Computed values

chalcopyrite magnesium silicon nitride, uniaxially strained by +3% along [110]; PBEsol; mean atomic volume: 10.7 Å³ per atom
NbTiTa₂O₈ in Imm2, #44; PBE; mean atomic volume: 11.8 Å³ per atom
WC-type CrC in P-6m2, -1% biaxial strain in the (0001) plane; PBE; mean atomic volume: 8.2 Å³ per atom
cubic perovskite barium zirconate, biaxially strained by +1.5% in the (001) plane; LDA; mean atomic volume: 14.7 Å³ per atom [experiment: unstrained BaZrO3 (Pm-3m): volume = 14.73 Å³/atom (diffraction)]